Computed values

DFT (r2SCAN) run on Au2Ge2BiSb (Pm), +0.5% uniaxial strain along [001] finished: electronic density of states near the Fermi level (within about 0.2 eV) = 0.433 states/eV per atom
PET-MAD-S 1.6 (machine-learned potential) run on La4Rh4PbSi3 (I4mm, no. 107), in the Y4Rh4PbSi3 lattice (remark: without LO-TO splitting) finished: highest Γ-point phonon frequency = 332 1/cm
DFT (PBEsol) run on Ti3Nb3Pt2 (Pmm2) finished: electronic density of states near the Fermi level (within about 0.2 eV) = 0.675 states/eV per atom, Voigt–Reuss–Hill shear modulus = 97.08 GPa, polycrystalline Young's modulus (Hill) = 251.0 GPa, Poisson's ratio (Hill) = 0.293, polycrystalline longitudinal elastic wave velocity vl = 5.641 km/s, aggregate shear-wave velocity VS = 3.054 km/s
hybrid DFT (HSE06) run on Cd4S3Se (I4/mmm, no. 139) (remark: without LO-TO splitting) finished: highest Γ-point phonon frequency = 245 1/cm
WC run on NbVC (P4/nmm) finished: electronic density of states near the Fermi level (within about 0.2 eV) = 0.432 states/eV per atom
HISS run on Pb2MgSnSe4 (P2/m, no. 10), uniaxial strain ε = +2.25% along [010] finished: atomic volume = 27 A^3/atom
HLE17 run on Hf2WN3 (Immm, no. 71) finished: electronic density of states near the Fermi level (within about 0.2 eV) = 0.352 states/eV per atom
MACE-MPA-0 (machine-learned potential) run on NiSn2 (R-3m, no. 166), in the AuSn2 lattice (remark: doubtful) finished: lowest zone-center optical phonon frequency (negative if imaginary) = 81.13 1/cm
MACE-MPA-0 (machine-learned potential) run on AgErTe2 (R-3m, no. 166) finished: atomic volume = 29 A^3/atom
r²SCAN+rVV10 run on Mg3Zn2HgS6 (P3m1, no. 156) finished: atomic volume = 22 A^3/atom
rev-vdW-DF2 run on SO2 (sulfur(IV) oxide) (Aea2, no. 41) (remark: without LO-TO splitting) finished: highest Γ-point phonon frequency = 1235 1/cm [expt.: highest zone-centre phonon = 1322 cm⁻¹ (infrared absorption)]
DFT (PBEsol) run on LaYMo2N6 (Amm2, no. 38), (010)-plane biaxial strain: -0.75% (remark: doubtful) finished: static relative permittivity = 27
DFT (PBEsol) run on VAu4 (I4/m, no. 87) (remark: not the ground state) finished: atomic volume = 16 A^3/atom
WC run on HfIrCu (Cmcm, no. 63), (010)-plane biaxial strain: +1.6% finished: electronic density of states near the Fermi level (within about 0.2 eV) = 0.586 states/eV per atom
DFT (PBEsol) run on TiNbMoSi6 (P2) finished: Debye temperature from elastic wave velocities = 718.4 K
hybrid DFT (HSE06) run on Na2Li2TiO4 (C2/m, no. 12) finished: calculated minimum direct energy gap = 4.196 eV
DFT (PBEsol) run on In6AlAs7 (I-4m2), on the lattice of In6AlP7 finished: calculated minimum direct energy gap = 0.426 eV
DFT (PBEsol) run on Ga2B4As3Sb3 (P3m1, no. 156) finished: elastic stiffness constant C33 = 218.7 GPa, elastic stiffness constant C44 = 57.76 GPa, Poisson's ratio (Hill) = 0.210, empirical-model Hv = 10.08 GPa, polycrystalline longitudinal elastic wave velocity vl = 5.632 km/s, aggregate shear-wave velocity VS = 3.411 km/s
PET-OMat-S (machine-learned potential) run on Ca2Pd3Si (R-3m, no. 166) finished: formation energy = -0.8 eV/atom
hybrid DFT (HSE06) run on Ta2W2Cu (I4/mmm, no. 139) finished: electronic density of states near the Fermi level (within about 0.4 eV) = 0.440 states/eV per atom
PET-MAD-S 1.6 (machine-learned potential) run on Au6ZnCu2 (P-1, no. 2) (remark: doubtful: the cell and its end members may not have kept one structure) finished: mixing energy relative to Au2Cu and Au2Zn in the C2/m structure = -10.52 meV/atom
optB88-vdW run on Zr4TiAg (P4/mmm, no. 123) finished: atomic volume = 21 A^3/atom
DFT (PBEsol) run on Zr5VAu2 (P-4m2, no. 115) (remark: not the ground state) finished: atomic volume = 19 A^3/atom
DFT (PBEsol) run on Pd3PtSi8 (Pm-3m, no. 221) finished: compression modulus = 148 GPa
DFT (LDA) run on ZrNbGe2Sb2 (P4mm, no. 99), (001)-plane biaxial strain: -1% finished: atomic volume = 19 A^3/atom
DFT (r2SCAN) run on MgCd4S3Te2 (R3m, no. 160) finished: conduction-band effective mass = 0.16 m0
rev-vdW-DF2 run on MgCu3B (Amm2, no. 38) finished: calculated energy band gap = 0.0 eV
DFT (PBEsol) run on Sb3AsNb4O16 (P1, no. 1) finished: atomic volume = 13 A^3/atom
HSE12s run on Ni2PdO4 (Cmmm, no. 65) (remark: not the ground state) finished: calculated energy band gap = 3.1 eV
HSEsol run on ScInAl2N4 (P-4m2), +2.4% biaxial strain in the (001) plane finished: calculated minimum direct energy gap = 3.157 eV
DFT (PBEsol) run on CsK2YNb2O8 (P-3m1, no. 164) finished: atomic volume = 18 A^3/atom
DFT (PBEsol) run on wurtzite cadmium(II) selenide, (10-10)-plane biaxial strain: +1% finished: atomic volume = 28 A^3/atom [expt.: unstrained CdSe (P63mc): volume = 28.05 Å³/atom (diffraction)]